crystal, symmetry, functional, remark, E_f [eV atom⁻¹], experiment
InGaAl2O6, Cm, PBE+D4, doubtful: it includes the strain energy of another functional's geometry, -2.37, -
HfZr2Ta5Si4, Cmm2, DFT (r2SCAN), -, -0.66, -
rock-salt HfN, Fm-3m, DFT (LDA), -, -2.15, formation enthalpy -373.6 kJ/mol (298.15 K)
Ga3P2As, Imm2, DFT-PBE, -, -0.39, -
cubic perovskite YAlO3, -, DFT (LDA), -, -3.61, "YAlO3 (perovskite, Pnma): formation enthalpy -1813.4 kJ/mol (298 K)"
Ga5Al3N8, P3m1, DFT (LDA), doubtful: it includes the strain energy of another functional's geometry, -1.07, -
Ga2MnSi, Fm-3m, DFT-PBEsol, not the ground state, 0.34, -
HfRuN2, P-6m2, DFT-PBEsol, doubtful, -0.30, -
TiTaAl6, P4/mmm, DFT (r2SCAN), doubtful: it includes the strain energy of another functional's geometry, -0.40, -
Cu3SbS4, I-43m, DFT (LDA), doubtful: it includes the strain energy of another functional's geometry, 0.28, "Cu3SbS4 (I-42m): formation enthalpy -248 kJ/mol (powder, 298 K, EMF)"
AlB3N3Sb, Imm2, DFT (LDA), doubtful: it includes the strain energy of another functional's geometry, -0.55, -
Sn4S5Se3, P3m1, PBE+D3(BJ), -, -0.20, -
Li2TaSbO6, R3, SCAN, doubtful: it includes the strain energy of another functional's geometry, -2.42, -
LuScTa2O8, P2, WC, doubtful: it includes the strain energy of another functional's geometry, -3.25, -
Mg2SSe, R-3m, DFT-PBEsol, doubtful: it includes the strain energy of another functional's geometry, -1.42, -
Co6Ag, P-3m1, PET-OMat-S (machine-learned potential), -, 0.15, -